Computed values

Formula & Space group & System & measured & Method & Remark & Result \\
\hline
V2HfCN2 & No. 139 & in the Zr2HfCN2 lattice & - & DFT (PBEsol) & - & calculated energy band gap 0.00 eV \\
HgZnTe2 & No. 156 & +1.5% equibiaxial strain in (0001) & - & DFT (LDA) & - & average volume per atom 31.4 Å³/atom \\
C3Si7 & No. 119 & - & - & DFT (r2SCAN) & - & average volume per atom 14.7 Å³/atom \\
PdCo5 & P-6m2 & - & - & DFT (LDA) & - & magnetic moment 1.41 Bohr magnetons per atom \\
A-type scandium sesquioxide & - & - & - & MACE-MPA-0+D3(BJ) (machine-learned potential) & - & lowest optical phonon frequency at Γ (imaginary shown as negative) 186.9 1/cm \\
MnRhNiGe & No. 216 & in the MnRhNiSn lattice & - & DFT (r2SCAN) & - & magnetic moment 1.32 Bohr magnetons per atom \\
Co6ZrSiGe5 & P6mm & +3% biaxial strain in the (0001) plane & - & DFT (PBEsol) & - & unit cell dimension a 5.113 angstrom; c-axis lattice parameter 7.557 angstrom; ρ 8.115 g/cm3; mean nearest-neighbor separation 2.408 angstrom; min. Ge–1NN distance 2.392 angstrom; largest Ge–ligand distance in the first coordination shell 2.659 angstrom \\
rock salt stannous telluride & No. 225 & +2% equibiaxial strain in (001) & unstrained SnTe (Fm-3m): volume = 31.45 Å³/atom (diffraction) & DFT (LDA) & - & average volume per atom 31.6 Å³/atom \\
KF & Fm-3m & +1% uniaxial strain along [111] & - & DFT (LDA) & - & elastic strain energy -0.061 meV/atom; σ (uniaxial, tension positive) 0.373 GPa \\
GaInAl2N4 & No. 123 & - & - & PBE+D3 & doubtful & harmonic average of the effective mass of holes over crystal directions 0.450 m_e \\
Cs3Rb3O2Br2 & No. 69 & - & - & DFT (PBE) & - & unit cell dimension a 11.16 angstrom; lattice constant b 11.48 angstrom; c-axis lattice parameter 11.79 angstrom; ρ 3.721 g/cm3; mean nearest-neighbor separation 3.081 angstrom \\
NaTiSSe & No. 25 & +2% equibiaxial strain in (001) & - & hybrid DFT (HSE06) & - & highest spin magnetic moment among all atomic sites 0.965 Bohr magnetons \\
PbMgSeTe & R3m & - & - & AM05 & - & average volume per atom 27.7 Å³/atom \\
LaYGa2O6 & No. 121 & - & - & MACE-MPA-0 (machine-learned potential) & without LO-TO splitting & highest optical phonon frequency at Γ 698 1/cm \\
tungsten mononitride (WN) & No. 187 & in the NbN lattice & - & CHGNet 0.3.0 (machine-learned potential) & - & lowest optical phonon frequency at Γ (imaginary shown as negative) 247.3 1/cm \\
Sn2CdZnO4 & P4/mmm & - & - & DFT (PBE) & - & formation energy per atom -0.90 eV atom⁻¹ \\